[MACE-MPA-0 (machine-learned potential)] Ba3ScSn2O9 [P-3m1]: C44 = 70.01 GPa, Poisson's ratio νH in the Hill approximation = 0.276, aggregate compressional wave velocity VP = 5.874 km/s, S-wave velocity of the polycrystalline material = 3.270 km/s, Debye temperature derived from elastic moduli = 441.2 K
[HSE06] MnCoPd2Ni2 [P2/m]: DOS within ~0.2 eV of EF = 0.217 states/eV per atom, spin polarization near the Fermi level = -13.23 %, highest spin moment of any atom = 4.128 Bohr magnetons
[GLLB-SC] TlGaSSe [P3m1], uniaxial [1-100] strain of +0.75%: calculated bandgap energy = 0.72 eV
[PBEsol+SOC] Cu2Cr3TaS8 [R-3m] (remark: not the ground state): calculated bandgap energy = 0.00 eV
[r2SCAN] ScSiO [R-3m], lattice fixed to that of YSiO (remark: doubtful: the gap is so narrow that the bands may be inverted): directionally averaged hole effective mass (harmonic mean) = 0.763 m_0
[r2SCAN] ordered CoSi1.5Ge0.5 [Pn-3m]: formation energy from the elements = -0.29 eV per atom
[r2SCAN] BaCaAsH [P63mc]: formation energy from the elements = -1.10 eV per atom
[HSE06] CsLiTeBr4Cl2 [C2]: formation energy from the elements = -1.14 eV per atom
[r2SCAN] Ba6Ni5O15 [R32], at p = 3 GPa: magnetization M = 0.08 Bohr magnetons per atom
[MACE-MPA-0 (machine-learned potential)] Zr4VMo5Ir2 [Amm2], +3.6% shear, axes [100] and [001]: strain energy = 4.122 meV per atom, shearing stress (τ) = 2.080 GPa
[MACE-MPA-0 (machine-learned potential)] Cd2HgSe2Te [P3m1]: V/N = 32.5 Å^3/atom
[r2SCAN] Zr2FeRh [Cmmm]: V/N = 17.1 Å^3/atom
[HSE06] TiNbMo2O6 [R3]: magnetization M = 0.30 Bohr magnetons per atom
[PBEsol] RbKCl2F12 [R-3], +2% biaxial strain in the (11-20) plane, other dimensions held: calculated direct gap Eg,dir = 3.334 eV
[HSE12] Pb2SnSiSb4 [I-4], at p = 3 GPa: calculated bandgap energy = 0.00 eV
[PET-OMAD-S (machine-learned potential)] Zr2Ta3Cr [R-3m], uniaxial [1-100] strain of -1.2%: strain energy = 0.858 meV per atom, uniaxial stress (+ tensile, − compressive) = -1.262 GPa
[rev-vdW-DF2] Nb2ZrSeTe5 [P3m1], (0001)-plane biaxial strain: -1.2%: V/N = 26.3 Å^3/atom
[HSE06+D3] C6H8N10O10 [P-1]: unit-cell edge length a = 6.681 Å, cell length b = 6.754 Å, unit cell dimension c = 8.196 Å, crystallographic density Dx = 1.841 g cm⁻³, average nearest-neighbor distance = 1.202 Å, d_min(H–first shell) = 1.021 Å [lab value: a = 6.713, b = 6.77, c = 8.138 Å (173 K, X-ray diffraction, on the paper's own axes)]
[MACE-MPA-0 (machine-learned potential)] Nb2Co2In [P4/mbm]: V/N = 15.4 Å^3/atom
[r2SCAN] W2MoCo3 [Pmm2], (010)-plane biaxial strain: +1.2%: unit-cell edge length a = 2.703 Å, cell length b = 3.476 Å, unit cell dimension c = 8.338 Å, crystallographic density Dx = 13.57 g cm⁻³, average nearest-neighbor distance = 2.550 Å, d_min(Mo–first shell) = 2.608 Å
[HSE06] In2AlGaSe6 [P1], uniaxial [001] strain of +2.25%: calculated direct gap Eg,dir = 1.981 eV
[WC] TiZnCd2 [P4/mmm]: C13 = 83.40 GPa, C33 = 136.8 GPa, C44 = 69.98 GPa, Poisson's ratio νH in the Hill approximation = 0.315
[PBEsol] Ag4MnNiGe2S8 [Amm2]: DOS within ~0.4 eV of EF = 0.421 states/eV per atom, spin polarization near the Fermi level = 4.66 %, highest spin moment of any atom = 4.036 Bohr magnetons
[EAM (force field)] TiPt3Au2 [Cmmm]: lowest zone-centre optic mode frequency (negative when imaginary) = 60.99 cm^-1